Formula & Case & Method & Remark & Volume [Å³ per atom] & expt. \\
\hline
briartite (FeCu₂GeS₄) & +1.6% uniaxial strain along [001] & SevenNet-0 (machine-learned potential) & not the ground state & 18.8 & unstrained FeCu2GeS4 (I-42m): volume 18.63 Å³/atom (diffraction) \\